First-principles data

According to PET-OMat-S (machine-learned potential), orthorhombic chromium tantalate(100) (space group Cmmm, no. 65) (t_film = 12.9 Å) has a surface formation energy of 1.82 J m⁻².
At the HSE level, a sheet of monoclinic Bi4SeTe5 (space group P2/m, no. 10) (layer count 1) shows an E_vac − E_VBM of 5.72 eV.
According to GGA-PBE, trigonal Au3AgIn(11-20) (space group P3m1, no. 156) (t_film = 4.6 Å) has a surface formation energy of 0.64 J m⁻².
According to mBJ, trigonal B6N3AsP2 (space group P31m, no. 157) has a harmonic mean of the directional hole effective masses of 0.356 m_e.
At the GFN1-xTB (tight binding) level, Si8GeC3 (space group Pm) (remark: doubtful: the cell and its end members may not have kept one structure) shows an energy relative to the composition-weighted average of Si2C and Si2Ge in their Pm forms of -49.48 meV/atom.
According to HSE, sulfur-site phosphorus in trigonal Zn3SSe2 (space group P3m1, no. 156) (1/4 substitution) has a theoretical maximum gap around the Fermi energy of 2.440 eV and a theoretical occupied-unoccupied gap of 0.000 eV.
According to GGA-PBEsol, a sheet of ZrSeS2 (remark: doubtful) has an E_vac − E_VBM of 5.56 eV.
In experiments on InGaO3 (P63/mmc), the volume is 11.42 Å³/atom (diffraction). According to PET-MAD-S 1.6 (machine-learned potential), monoclinic InGaO3 (space group C2/m) has a volume of 12.3 Å^3/atom.